Hf3W3C5 [Cm], biaxially strained by +1.5% in the (001) plane by PET-OMat-S (machine-learned potential) => volume 13 Å³/atom
β-LiVAsO5 by PBE => volume 12 Å³/atom [measured: volume = 11.39 Å³/atom (diffraction)]
SnBiSbTe4 [I-4m2] by PBEsol => volume 34 Å³/atom
KNaTa2O6 [P4/mmm], biaxially strained by -2.4% in the (110) plane by PBE => volume 12 Å³/atom
cubic Li2S by PBE+D3 => volume 15 Å³/atom [measured: volume = 15.62 Å³/atom (diffraction)]
GaAl4BN6 [Cm] by PET-OMat-S (machine-learned potential) => volume 10 Å³/atom
LiC6 [P6/mmm], -1.5% biaxial strain in the (0001) plane by PET-OMAD-S (machine-learned potential) => volume 8 Å³/atom
ZrTi7N4 [Cm], biaxially strained by -1% in the (001) plane by GFN1-xTB (tight binding) (remark: doubtful: it relaxed to a cell whose proportions differ from the given one's by over 8%) => volume 12 Å³/atom
WMoSe6 [P4mm] by PBEsol => volume 33 Å³/atom
Zr3Ti4N7 [Immm], biaxially strained by -1% in the (100) plane by PBE => volume 11 Å³/atom
NiFe [Cm], biaxially strained by -2% in the (001) plane by PET-OMat-S (machine-learned potential) => volume 11 Å³/atom [measured: unstrained NiFe (P4/mmm): volume = 11.49 Å³/atom (diffraction)]
SiGe [P3m1], pressurized to 1 GPa by PBEsol => volume 21 Å³/atom